According to HISS, InGaAsP [#115] (-0.75% uniaxial strain along [001]) has an atomic volume of 23.7 Å^3/atom. At the DFT-PBEsol level, Rb₂PdH₆ [#225] (+0.8% uniaxial strain along [110]) shows an εs of 5.9. According to DFT-HSE06, spinel CaIn₂S₄ (remark: doubtful: it includes the strain energy of another functional's geometry) has an enthalpy of formation of -1.10 eV atom⁻¹. At the DFT-HSE06 level, GaSbNP [#156] (on the lattice of GaAlNP) (remark: without LO-TO splitting) shows a highest-frequency Γ mode without LO–TO splitting of 675 cm^-1. According to DFT-r2SCAN, Ce₂Ru₂Zn [#71] (on the lattice of La2Ru2Zn) has an average nearest-neighbor distance of 2.745 Å and a mean distance between the cerium site and the 15 closest atoms of 3.341 Å. According to DFT-PBEsol, ZrAg₂In [#216] (remark: without LO-TO splitting) has a highest-frequency Γ mode without LO–TO splitting of 185 cm^-1. According to LAK, NbMoCuAl₃ [#160] has a density of states within about 0.2 eV of the Fermi energy of 0.295 states/eV per atom. At the MS1 level, WN₂ [#227] (+2.4% biaxial strain in the (001) plane) shows an atomic volume of 26.2 Å^3/atom. As measured, unstrained WN2 (R-3m) has a volume of 13.18 Å³/atom (diffraction). At the PET-MAD-S 1.6+D3(BJ) (machine-learned potential) level, Na₂LiP [#194] shows a min. optical phonon freq. at Γ (imag. as negative) of 104.3 cm^-1. At the DFT-r2SCAN level, TlLaHgBr6 [P312] (at 1 GPa) shows a calculated band gap of 2.19 eV. At the PET-MAD-S 1.6 (machine-learned potential) level, Fr₂RbBiF₆ [#225] shows an atomic volume of 24.0 Å^3/atom. According to MACE-MPA-0 (machine-learned potential), ScZnRhO₄ [#74] (remark: without LO-TO splitting) has a highest-frequency Γ mode without LO–TO splitting of 582 cm^-1.